According to DSH, NbScO4 [C2/m, No. 12] ((001)-plane biaxial strain: +1.6%) has a theoretical E_g of 6.12 eV. Measurements on unstrained NbScO4 (monoclinic wolframite-type, P2/c) find a band gap of 4.8 eV (powder, UV-vis diffuse reflectance).

At the HSE03 level, Rb2V2Br3Cl3 [Pm] (remark: not the ground state) shows a theoretical E_g of 2.98 eV.